Simulation summary

According to HSE06, monazite lanthanum phosphate has a G_iso of 52.2 GPa, a polycrystalline Young's modulus E of 135 GPa, a polycrystalline Poisson's ratio ν of 0.297, an elastic stiffness constant C11 of 245 GPa, an elastic stiffness constant C12 of 73.4 GPa and an elastic stiffness constant C13 of 71.6 GPa. In the lab, it shows a shear modulus of 51 GPa (polycrystal), a Young's modulus of 133 GPa (polycrystal) and a Poisson's ratio of 0.28 (monazite).
According to PBEsol, B6P (space group R-3m) has a lattice constant c of 11.789 Å. Measurements on B6P (R-3m) find a = 5.984, c = 11.85 Å (rhombohedral, hexagonal axes).
At the revTPSS level, La2O2Te (space group I4/mmm) shows an E_f of -3.1 eV/atom.
According to HSE06, BaLa2In2S7 (space group Pbam) has a calculated direct band gap of 2.30 eV.
According to RPBE, perovskite samarium chromite has an E_f of -2.6 eV/atom.
According to LAK, L12 Pd3Fe (space group Pm-3m, no. 221) has a volume of 15 Å³/atom.
According to r2SCANh, orthorhombic barium iodide has a calculated energy band gap of 4.4 eV.
At the r2SCAN+rVV10, harmonic level, stibnite antimony trisulfide (space group Pnma, no. 62) (remark: without LO-TO splitting) shows a maximum zone-center phonon frequency (no LO-TO splitting) of 344 1/cm.
At the r2SCAN+D3 level, IrEuGe3 (space group I4mm, no. 107) shows an a of 4.400 Å and a lattice constant c of 10.008 Å. When it is measured, a = 4.43, c = 10.041 Å (tetragonal BaNiSn3-type, powder XRD).
According to PBE+D3, monazite samarium phosphate has an a of 6.366 Å, a b lattice parameter of 6.914 Å, a lattice constant c of 8.064 Å and a beta of 126.07 °. Measurements on SmPO4 (P21/c) find b = 6.888 Å (diffraction, on the paper's own axes).
According to HSE06+D3, Ce15B8N25 (space group R-3c, no. 167) has an E_f of -1.6 eV/atom.
At the r2SCAN0 level, alpha-sodium thioantimonate (remark: the highest polar mode's) shows a zone-centre transverse optical phonon frequency of 412 1/cm.
According to vdW-DF3-opt2, orthorhombic neodymium orthoferrite (remark: in its own antiferromagnetic order; 4f moments left out) has a total magnetic moment per atom of 0.0 Bohr magnetons per atom.
At the TASK level, Hg3AsS4Br (space group P63mc) (on the r2SCAN structure) shows a calculated direct band gap of 2.52 eV.
According to OFR2, rock-salt SrTe (space group Fm-3m) has a volume of 36 Å³/atom.
At the optB88-vdW level, SnMgSrSe4 (space group Fdd2, no. 43) shows an E_f of -1.2 eV/atom.